DFT results

* Ga4NP2Sb in R3m, #160, on the lattice of Ga4NP2As: HSE06 hybrid DFT density of states within about 0.2 eV of the Fermi level 0.071 states/eV per atom
* CoIn2 in I4/mcm, #140: HSE06 hybrid DFT (remark: doubtful) elastic constant C33 247.8 GPa, elastic constant C44 29.62 GPa, Poisson's ratio (Hill average) 0.299, longitudinal speed of sound in a polycrystal 4.461 km/s, transverse speed of sound in a polycrystal 2.389 km/s, elastic Debye temperature 297.8 K
* Mg3BiI3 in Pm, #6: r2SCAN meta-GGA (remark: without LO-TO splitting) top optical phonon 289 cm⁻¹
* Ga2Si2O7 in Fd-3m, #227: MACE-MPA-0 (machine-learned potential) lowest optical phonon at the zone centre (negative if imaginary) -137.0 cm⁻¹
* ZrAuIn in P-6m2, #187: r2SCAN meta-GGA volume 20.4 Å³ per atom
* Na2PbCdCl6 in R3: SevenNet-l3i5 (machine-learned potential) volume 27.8 Å³ per atom
* RbMgBiCl6 in P312, #149: DFT (PBEsol) (remark: doubtful) hole mass (harmonic mean over directions) 8.082 m_e
* KYSTe in R3m: vdW-DF-cx calculated smallest direct gap 2.051 eV
* PbCd5Se6 in R3, #146: DFT (PBEsol) energy of formation -0.50 eV per atom
* Au4H4SeS3 in Cm, #8: GW (G₀W₀@PBEsol) (remark: doubtful: the step to a band edge, which was taken from another method's bands, may not hold here) calculated band gap 2.69 eV
* ZrTi3O2S2 in P3m1, #156: r2SCAN meta-GGA density of states within about 0.2 eV of the Fermi level 0.658 states/eV per atom
* TlF in P4/nmm, #129, at 1 GPa: rVV10 volume 20.7 Å³ per atom [measured: TlF (P4/nmm) at ambient pressure: volume 21.91 Å³/atom (diffraction)]
* tetradymite-type Sb2SeTe2 in R-3m, at 1 GPa: rVV10 volume 31.5 Å³ per atom [measured: Sb2SeTe2 (R-3m) at ambient pressure: volume 30.32 Å³/atom (302 K, diffraction)]
* NbPd in P4/mmm, #123: r2SCAN meta-GGA density of states within about 0.4 eV of the Fermi level 0.735 states/eV per atom
* ZrNi2P2 in I4/mmm, #139: PBEsol+DMFT largest lasting moment of a d shell in the paramagnet 0.021 μB, largest instantaneous moment of a d shell 0.952 μB, mass enhancement of the quasiparticles 1.075
* YLiAu4 in R3m: DFT (PBEsol) (remark: without LO-TO splitting) top optical phonon 474 cm⁻¹